DFT results

* SrRu2O6 (P-31m, #162), (10-10) plane strained biaxially by +1.6%: optB88-vdW V/N 14.1 Å3/atom
* La3O4Br (P4/mmm, #123): DFT (r2SCAN) V/N 20.1 Å3/atom
* CaZn5S4Se2 (P3m1): DFT-PBEsol V/N 21.7 Å3/atom
* CdPbF6 (R-3, #148): DFT-PBEsol V/N 16.3 Å3/atom
* brownmillerite-type Sr2In2O5, ε_[001] = +2%, uniaxial: DFT-PBEsol V/N 15.6 Å3/atom; vs expt.: unstrained Sr2In2O5 (Ima2): volume = 15.46 Å³/atom (diffraction)
* K3AgBr3I (Cm, #8): DFT (r2SCAN) V/N 36.1 Å3/atom
* In2AlP2As (I-4m2, #119), at a pressure of 2 GPa: GFN1-xTB (tight binding) V/N 24.1 Å3/atom
* GdIr2Si2 (I4/mmm, #139), (001) plane strained biaxially by +1%: HSEsol V/N 16.4 Å3/atom
* SnPAsO6 (P312): hybrid DFT (HSE06) V/N 11.6 Å3/atom
* Ag2Cd2In2TeSe5 (P1, #1): DFT-PBEsol V/N 28.5 Å3/atom
* Fr2LuAgBr6 (Fm-3m), -1.5% uniaxial strain along [110]: DFT (r2SCAN) V/N 35.1 Å3/atom
* Ti2In (Cmcm, #63): hybrid DFT (HSE06) V/N 18.3 Å3/atom
* CaIn4Bi2 (C2/m): DFT (LDA) V/N 26.5 Å3/atom
* PtRh (Pmmn, #59): DFT-PBEsol V/N 14.3 Å3/atom
* TaInS2 (P-6m2, #187): hybrid DFT (HSE06) V/N 20.8 Å3/atom
* RuCuGaAl (F-43m, #216): hybrid DFT (HSE06) V/N 13.3 Å3/atom